Calculations on rhombohedral Bi2InScO6 (R3, #146) ([0001]–[11-20] shear strain: +4.5%) with GLLB-SC yield a calculated direct gap Eg,dir of 5.281 eV. Calculations on tetragonal TiZrO4 (I-4m2, #119) (ε = +2.4% along [110], all other strain components zero) with PBEsol yield a calculated direct gap Eg,dir of 2.451 eV. Experimentally, unstrained TiZrO4 (alloy, Pbcn) has a band gap of 3.65 eV (diffuse reflectance at room temperature).